First-principles data

Crystal  Space group  Method  Volume per atom [Å³/atom]  lab value
orthorhombic barium aluminum arsenide Ba3AlAs3  Cmce, no. 64  r2SCAN+rVV10  32.4  volume 32.33 Å³/atom (200 K, diffraction)
tetragonal Fe11Pt5 intermetallic  P4/mmm, no. 123  r²SCAN  13.3  -
rhombohedral calcium tin bromide Ca2SnBr6  R-3m, no. 166  r2SCAN+rVV10  32.7  -
tetragonal cobalt gallium germanide Co4Ga3Ge  P4/mmm, no. 123  r²SCAN  11.7  -
triclinic ordered Sb2Se2.625S0.375  P-1, no. 2  r2SCAN+rVV10  27.6  -
rhombohedral strontium yttrium oxide SrY2O  R-3m, no. 166  r²SCAN  26.2  -
orthorhombic samarium gallium sulfide Sm3GaS6  Cmc2_1, no. 36  r²SCAN  24.1  -
tetragonal Zr2AgCd intermetallic  P4/mmm, no. 123  r²SCAN  20.8  -
rhombohedral PSc5Te4  R-3m, no. 166  r2SCAN+rVV10  23.8  -
Ba3SeO6  C2/m  HSE  15.7  -
Sc4Sb3Se  Cmmm  r2SCAN+rVV10  23.9  -
orthorhombic sodium holmium hafnium oxide NaHoHf2O6  Imm2, no. 44  r2SCAN+rVV10  12.6  -
trigonal BaNiO6Te  P312, no. 149  r2SCAN+U  14.3  -
orthorhombic rubidium mercury nickel fluoride Rb16Hg7NiF32  Pmmm, no. 47  r2SCAN0  19.8  -
hexagonal Sb3Te3Y10  P-62m, no. 189  r2SCAN+rVV10  27.1  -
monoclinic yttrium zirconium nitride Y5ZrN4  C2/m, no. 12  r²SCAN  17.4  -
β-HfNBr  R-3m  optB86b-vdW  18.4  HfNBr (Pmmn): volume 21.12 Å³/atom (diffraction)
monoclinic copper cadmium gallium sulfide CuCd2GaS4  Cm, no. 8  HSE  23.0  -
hexagonal Nb3S3Se  P6_3/m, no. 176  r²SCAN  20.6  -
orthorhombic NaInSn2 intermetallic  P2_12_12_1, no. 19  r²SCAN  30.0  -
chalcopyrite N2NaP  -  r2SCAN+rVV10  10.7  volume 10.78 Å³/atom (diffraction)
triclinic lithium nickel oxide Li3Ni5O10  P1, no. 1  r2SCAN+U+rVV10  9.1  -
tetragonal CaNb2Ir2 intermetallic  I4/mmm, no. 139  r²SCAN  20.6  -
monoclinic Ni13In9 intermetallic  C2/m, no. 12  r²SCAN  14.5  -